AgCu2SbO4 (C2/c) by r²SCAN+rVV10 -> volume 13.9 Å³ per atom
LaNb3Ga2B4 (P2/c), no spin by r2SCAN meta-GGA -> volume 14.8 Å³ per atom
PbSc$_2$Se$_4$ (Pnma) by r²SCAN+rVV10 -> volume 24.4 Å³ per atom
CoRu$_4$Rh$_3$ (P$\bar{6}$m2) by r2SCAN meta-GGA -> volume 13.3 Å³ per atom
alpha-P3N5 (C2/c), no spin by r²SCAN+rVV10 -> volume 12.2 Å³ per atom [measured: P3N5 (Imm2): volume = 9.25 Å³/atom (diffraction)]
NbGe$_5$ (P2/c) by r2SCAN meta-GGA -> volume 19.6 Å³ per atom
Al2SnSi2 (P63/mmc) by r2SCAN meta-GGA -> volume 23.7 Å³ per atom
LuMnCo (Imma) by r2SCAN meta-GGA -> volume 16.2 Å³ per atom
BiTi$_{11}$N$_{11}$ (I4/mmm) by r2SCAN meta-GGA -> volume 10.6 Å³ per atom
RuWO4 (Pnc2) by r2SCAN meta-GGA -> volume 10.5 Å³ per atom
Bi$_2$Cu$_2$O$_5$ (Pna2$_1$) by r²SCAN+rVV10 -> volume 14.1 Å³ per atom
Cs$_2$SrCdI$_6$ (R3) by r²SCAN+rVV10 -> volume 49.3 Å³ per atom
MgNb$_3$Mn$_3$Be$_5$ (P3m1) by r2SCAN meta-GGA -> volume 12.6 Å³ per atom
K$_2$VO(SeO$_4$)$_2$ (Cc) by r²SCAN+U+rVV10 -> volume 13.7 Å³ per atom
MnFe (Cmmm) by r2SCAN meta-GGA -> volume 12.6 Å³ per atom
Ni$_7$Fe$_{22}$O$_{40}$ (C2) by r²SCAN+U -> volume 10.6 Å³ per atom
K$_2$[B(OH)$_3$](C$_4$H$_2$O$_4$) (P2$_1$2$_1$2$_1$) by r2SCAN meta-GGA -> volume 11.7 Å³ per atom [measured: volume = 11.74 Å³/atom (296 K, diffraction)]
tellurium monoxide (TeO) (P2$_1$) by r²SCAN+rVV10 -> volume 21.0 Å³ per atom
VCu$_2$Bi (P4$_2$/mmc) by r²SCAN+rVV10 -> volume 16.2 Å³ per atom
Bi$_2$SnTe$_5$ (P1) by r²SCAN+rVV10 -> volume 34.8 Å³ per atom
Fe2Al9 (P21/c) by r2SCAN meta-GGA -> volume 15.0 Å³ per atom
Hg2Cd3Se5 (P3m1) by r²SCAN+rVV10 -> volume 28.6 Å³ per atom
AgGaSiO$_5$ (P2) by r2SCAN meta-GGA -> volume 16.3 Å³ per atom
manganese monogermanide (MnGe) (P6$_3$/mmc) by r2SCAN meta-GGA -> volume 16.3 Å³ per atom